Simulation summary

According to PBEsol+U, triclinic calcium pyroarsenate (space group P-1) has a computed electronic band gap of 3.55 eV.
At the PBEsol+DMFT level, Lu2ZrRh (space group P4/mmm) shows a computed electronic band gap of 0.00 eV.
According to rVV10, monoclinic CdGeBr4 (space group C2/m) has a computed electronic band gap of 2.15 eV.
At the HSE06 level, monoclinic Li5InO4 (space group C2/m) shows a computed electronic band gap of 3.30 eV.
According to TPSSh, cubic calcium hexafluorotitanate (space group Fm-3m) has a computed electronic band gap of 6.19 eV.
At the r2SCAN+rVV10 level, HfZr2O6 (space group Cm) shows a computed electronic band gap of 4.45 eV.
According to HISS, tetragonal SrLa2InN (space group P4/mmm) has a computed electronic band gap of 0.00 eV.
According to TASK, monoclinic Bi2TlO4F (space group C2/m) (fixed Bi2InO4F cell) has a computed electronic band gap of 2.54 eV.
At the HISS level, tetragonal CdZn2Ga (space group P4/mmm) (fixed AuZn2Ga cell) shows a computed electronic band gap of 0.00 eV.
According to HSE12, rhombohedral ordered In0.2Sc0.2Al0.6N (space group R3m) (+1.2% uniaxial deformation along [0001]) has a computed electronic band gap of 3.04 eV.
At the r2SCAN level, SrLi2GeS2Se2 (space group C2) (-1% biaxial strain in the (001) plane) shows a computed electronic band gap of 2.03 eV.
At the HSE06 level, tetragonal Mg4Sb2O (space group I4/mmm) shows a computed electronic band gap of 0.69 eV.
At the HSE06 level, orthorhombic GaAl2N3 (space group Immm) (-2.4% strain along [010], no Poisson relaxation) shows a computed electronic band gap of 4.35 eV. In experiments on GaAl2N3 (alloy, P63mc), the band gap is 4.87 eV (film, optical transmittance and reflectance).
At the AM05+SOC level, tetragonal Ba2RuRhSi2 (space group P-4m2) shows a computed electronic band gap of 0.00 eV.
According to PBE0, trigonal ordered Sc0.5Al0.5N (space group P3m1) has a computed electronic band gap of 5.14 eV.
At the HSEsol level, tetragonal ordered TaW0.5Mo0.5 (space group P4mm) shows a computed electronic band gap of 0.00 eV.
At the HSE06 level, SnSi4O9 (space group C2) shows a computed electronic band gap of 4.54 eV.
At the HSE06 level, HfZrPt2Ga4 (space group Amm2) shows a computed electronic band gap of 0.00 eV.
According to HSE06, 3C-silicon carbide (space group F-43m) (sheared by +2.25% between the [110] and [001] axes) has a computed electronic band gap of 2.24 eV. Experiment gives unstrained SiC (β (cubic, diamond-type), F-43m) a band gap of 2.2 eV.
According to HSE06, tetragonal LiYS2 (space group I41/amd) has a computed electronic band gap of 2.95 eV.
According to HSEsol+SOC, rhombohedral Pb4SnSe2Te3 (space group R3m) (-3% biaxial strain parallel to (0001)) has a computed electronic band gap of 0.00 eV.
At the optB86b-vdW level, rhombohedral La2ZnPdO6 (space group R-3) shows a computed electronic band gap of 1.55 eV.
According to HSE06, Cu2CaGeTe4 (space group I-42m) (-2.4% biaxial strain in the (100) plane) has a computed electronic band gap of 1.33 eV.
At the HSE06 level, ZrMoSi6 (space group P4/mmm) shows a computed electronic band gap of 0.00 eV.